Calculated properties

Crystal, Space group, Case, lab value, Method, Remark, Theoretical band gap [eV]
ZrGeO4, I41/a, +4.5% shear strain between [100] and [001], -, DFT-PBEsol, -, 3.88
gamma-indium(II) selenide, -, -, band gap 1.29 eV (γ), CAM-B3LYP, -, 3.33
triclinic Co₃Ge₃MoSi, P1, at a pressure of 5 GPa, -, DFT-PBEsol, -, 0.00
orthorhombic Cd₂CuGaTe₄, Pmn2₁, -, -, evGW@r2SCAN, -, 1.32
trigonal Al₂Co₂Ge, P3̄m1, -, -, hybrid DFT (HSE06), -, 0.00
cubic GeIr₃, Fm3̄m, -, -, hybrid DFT (HSE06), -, 0.00
tetragonal magnesium titanium trioxide (MgTiO₃), P4mm, -, "MgTiO3 (geikielite, R-3): band gap 3.7 eV", GW (G0W0 from PBE), -, 4.57
monoclinic MnNi₂RhSe₈, C2/m, at a pressure of 1 GPa, -, vdW-DF2, not the ground state, 0.00
trigonal Hf₃SSe₂Te₃, P3m1, under biaxial strain of -1.6% in the (0001) plane, -, rev-vdW-DF2, -, 0.00
orthorhombic In₃Sc₄Se, Cmmm, -, -, hybrid DFT (HSE06), -, 0.00
monoclinic Al₇Co₂Mn₂, C2/m, under biaxial strain of -2% in the (001) plane, -, DFT-PBEsol, -, 0.00
tetragonal ordered TiFeCoAl₀.₅Ga₀.₅, P4̄m2, cell parameters taken from Ti₂Fe₂Ir₂AlGa, -, DFT-PBEsol, -, 0.00
YAu5Al2, I4/mmm, on the lattice of YPd5Al2, -, DFT (r2SCAN), -, 0.00
monoclinic Cu₄In₄Mg₃Pb₃, Cm, "Cm ordering, 88% unlike pairs", -, optPBE-vdW, -, 0.00
tetragonal N₅Sc₄Zr, I4/m, cell parameters taken from Y₄ZrN₅, -, hybrid DFT (HSE06), -, 0.00
monoclinic copper cadmium germanium selenide (Cu₂CdGeSe₄), C2, -, "Cu2CdGeSe4 (I-42m): band gap 1.14 eV (powder, external quantum efficiency edge)", hybrid DFT (HSE06), -, 0.91
rhombohedral lead(II) zirconate (PbZrO₃), R3̄c, -, -, HSE12s, -, 3.90
monoclinic ordered Sn₀.₄₅Ge₀.₁₅Si₀.₄, C2, -, -, B1WC, -, 0.48
CsScH2P2O8, P21/c, -, -, DFT (r2SCAN), -, 5.61
monoclinic ordered Mg₀.₅Cd₀.₅GeAs₂, C2, "ordered, space group I4̄", -, DD-r2SCANH, -, 1.07
orthorhombic Co₇Ru, Pmmm, -, -, GAM, -, 0.00
Nb3ZrBi2P2, P3m1, -, -, r2SCAN+SOC, -, 0.00
Ni, Fm-3m, +1.5% biaxial strain in the (110) plane, "unstrained Ni (Fm-3m): band gap 0 eV (a metal, no gap)", DFT (r2SCAN), -, 0.00
rhombohedral iron tribromide (FeBr₃), R3̄, at a pressure of 1 GPa, -, HISS, -, 2.99
tetragonal ferric antimonate (FeSbO₄), I4₁md, under biaxial strain of -1.2% in the (001) plane, -, hybrid DFT (HSE06), -, 2.85
SmCoSi, P4/nmm, at 6 GPa, -, DFT (r2SCAN), -, 0.00
Sr2AgBi, P4/mmm, started as P4/mmm (form 1), -, N12, -, 0.00
tetragonal AuBr₂CsI, I4/mmm, -, -, DFT-PBEsol, -, 0.43
tetragonal Bi₂In₉Sn, P4/mmm, -, -, DFT (r2SCAN), -, 0.00
WTiMo2Te8, Imm2, +1.2% uniaxial strain along [010], -, r2SCAN+rVV10, -, 0.00
orthorhombic BiCs₄Li₂P, Amm2, -, -, DD-RSH-CAM, -, 1.49
tetragonal Pt₄Si₃Sr₂, I4̄m2, -, -, DFT (LDA), -, 0.00